When AuNiSb (space group F-43m) is calculated with HISS+SOC, the calculated band gap is 0.00 eV.
When the (11-20) surface of Sr2BiI (space group R-3m) (4.9 Å film) is calculated with DFT-PBEsol, the calculated band gap is 1.09 eV.
When Ba₂CuSi₃ (space group Fmmm) is calculated with DFT-HSE06, the calculated band gap is 0.00 eV.
We ran DFT-HSE06 on the (311) surface plane of dicopper oxide (space group Pn-3m) (slab thickness = 5.1 Å) and found that its calculated band gap is 2.03 eV. When bulk Cu2O (Pn-3m) is measured, the band gap is 2.17 eV (300 K, direct).
We ran SOGGA on Mn₄Al₃GaGe₄ (space group I4mm) and found that its calculated band gap is 0.00 eV.
We ran DFT (LDA) on the (001) surface of Ba3SnCl2 (space group Immm) (13.7 Å film) (remark: doubtful: the gap is so narrow that the bands may be crossed or inverted) and found that its calculated band gap is 0.06 eV.
We ran HSEsol on Cu₃NiV₄O₁₄ (space group P1) and found that its calculated band gap is 2.94 eV.
When a (100) film of Zr₂AlSi₂ (roughly 8 angstroms thick, using the ordered phase's crystallographic axes, outermost aluminum atoms replaced by indium) is calculated with DFT-HSE06, the calculated band gap is 0.00 eV.
When the (110) surface of Rb2Cd2SSe2 (space group C2/m) (4.1 Å film) is calculated with HISS, the calculated band gap is 3.31 eV.
We ran DFT-HSE06 on Ca₂LaInSe₄ (space group P2/m) and found that its calculated band gap is 0.41 eV.
When Nb₅CrMn₄ (space group P4/mmm) is calculated with DFT-HSE06, the calculated band gap is 0.00 eV.
We ran HSE12 on the (100) surface plane of zirconium titanate (space group P-42₁m) (slab thickness = 4.7 Å) and found that its calculated band gap is 5.78 eV. Experiment gives bulk ZrTiO4 (alloy, Pbcn) a band gap of 3.65 eV (diffuse reflectance at room temperature).